According to DFT-PBEsol, YGa2AlAs4 in Pm has a crystallographic density D_x of 4.556 g/cc, an average nearest-neighbor distance of 2.483 angstrom, a cell parameter a of 6.746 angstrom, a cell length b of 4.086 angstrom, a lattice parameter c of 7.339 angstrom and a β angle of the conventional unit cell of 90.64 °.
At the DFT-PBEsol level, ordered Mo0.5W0.5O3 in P4mm (remark: doubtful: the gap is so narrow that the bands may be crossed or inverted) shows a computed direct gap E_g,dir of 0.117 eV.
According to DFT-PBEsol, BaInP in I41md (at 3 GPa) has a cell parameter a of 4.688 angstrom, a lattice parameter c of 14.81 angstrom, a crystallographic density D_x of 5.779 g/cc, an average nearest-neighbor distance of 2.784 angstrom, a smallest first-neighbour distance of barium of 3.296 angstrom and a longest Ba–X distance (X = first-shell neighbor) of 3.593 angstrom.
In experiments on unstrained TiN (Fm-3m), the volume is 9.49 Å³/atom (diffraction). At the CHGNet 0.3.0 (machine-learned potential) level, titanium(III) nitride in P63/mmc (-2% uniaxial strain along [11-20]) shows a V/N of 9.7 Å³ per atom.